DFT results

- Ti$_{5}$NiBSi$_{2}$ (Amm2, No. 38), +2% biaxial strain in the (001) plane: DFT-PBEsol mean atomic volume 14 Å³ per atom
- SiGe (P63mc), -4.5% biaxial strain in the (11-20) plane: Tersoff (force field) wavenumber of the lowest-lying optical phonon at the Brillouin zone centre (negative if imaginary) 67.19 1/cm
- Zn4GeBr4 (P-43m): DFT-PBEsol mean atomic volume 26 Å³ per atom
- KYSn$_{2}$O$_{6}$ (Amm2, No. 38), at 7.5 GPa: DFT-r2SCAN mean atomic volume 13 Å³ per atom
- K3Na2Cl5 (Immm), -0.5% uniaxial strain along [010]: DFT-PBEsol mean atomic volume 27 Å³ per atom
- LuFe2O4 (R-3m), spins alternating (10-10) planes: optB88-vdW magnetic moment per atom 0.0 Bohr magnetons per atom [observed: LuFe2O4 (R-3m): net moment 0.414 μB/atom (a saturated moment, from the magnetisation)]
- Ga$_{2}$NP (R3m, No. 160), at 12 GPa: BLYP mean density of states in a window of roughly ±0.2 eV centred on E$_{F}$ 0.069 states/eV per atom
- rock-salt CsCl (Fm-3m), +1% uniaxial strain along [110]: DFT-PBEsol wavenumber of the lowest-lying optical phonon at the Brillouin zone centre (negative if imaginary) 95.58 1/cm, average electronic part of the relative permittivity 2.501 [observed: unstrained CsCl (Pm-3m): electronic permittivity 2.6 (square of refractive index)]
- Te2SO9 (Cmmm), at 8 GPa: DFT-PBE lattice parameter a 6.961 Å, b 11.77 Å, c lattice constant 3.722 Å, density ρ 4.697 g cm⁻³, average nearest-neighbor distance ⟨d$_{NN}$⟩ 1.772 Å, min. Te–1NN distance 1.861 Å
- L10 NiFe: TPSS mean density of states in a window of roughly ±0.2 eV centred on E$_{F}$ 0.610 states/eV per atom, avg. Fermi velocity v$_{F}$ 4.871 10⁵ m/s, spin polarisation of the electronic states near the Fermi level -36.48 %, maximum local spin moment 2.584 μ_B [observed: Fe0.5Ni0.5 (alloy, Fm-3m): ordered moment 2.6 μB (for Fe, neutron diffraction and magnetometry)]
- SnSi$_{6}$C$_{7}$ (R3m, No. 160), at 8 GPa: DFT-PBE volumetric change -3.742 %
- WMo (R-3m, No. 166): DFT-PBE density ρ 14.14 g cm⁻³, average nearest-neighbor distance ⟨d$_{NN}$⟩ 2.726 Å, lattice parameter a 3.003 Å, c lattice constant 12.62 Å, minimum pair distance r$_{min}$ around W sites 2.726 Å
- Cd$_{4}$Zn$_{2}$SeS$_{5}$ (P3m1, No. 156): DFT-PBEsol bulk modulus 63 GPa
- TaNbP2 (Imm2), +1.5% uniaxial strain along [010]: WC strain energy 2.950 meV/atom, uniaxial stress (tension positive) 3.812 GPa
- Ba2PNbO6 (P4/mmm): MACE-MPA-0 (machine-learned potential) (remark: doubtful: it relaxed to a cell whose proportions differ from the given one's by over 8%) elastic modulus C$_{44}$ 33.28 GPa
- W2SSe3 (P3m1): GFN1-xTB (tight binding) mean atomic volume 18 Å³ per atom
- Ca$_{3}$ZnF$_{8}$ (Cmmm, No. 65): revPBE+D3(BJ) computed band gap E$_{g}$ 5.3 eV
- Ti$_{2}$IrNiSi$_{2}$ (P2$_{1}$/m, No. 11), +1.5% uniaxial strain along [001]: DFT-PBE lattice parameter a 6.213 Å, b 3.731 Å, c lattice constant 7.270 Å, density ρ 7.938 g cm⁻³, average nearest-neighbor distance ⟨d$_{NN}$⟩ 2.441 Å, min. Si–1NN distance 2.310 Å
- InGa$_{2}$N$_{2}$As (P3m1, No. 156): PET-MAD-S 1.6 (machine-learned potential) mean atomic volume 16 Å³ per atom
- YScInN3 (Cmcm): RPBE (remark: doubtful: it includes the strain energy of another functional's geometry) enthalpy of formation -0.9 eV/atom
- Cd2Zn5S6Se (R3m): DFT-PBE enthalpy of formation -0.7 eV/atom
- NaBiSeTe (P3m1, No. 156): PET-OMat-S (machine-learned potential) elastic modulus C$_{44}$ 9.48 GPa
- Mg$_{3}$Zn$_{2}$Cd$_{3}$S$_{8}$ (Pm, No. 6): rSCAN m$_{e}$* 0.21 mₑ
- Cd2AsCl (P3m1), -3.6% biaxial strain in the (0001) plane, other dimensions held: CHGNet 0.3.0 (machine-learned potential) wavenumber of the lowest-lying optical phonon at the Brillouin zone centre (negative if imaginary) 25.26 1/cm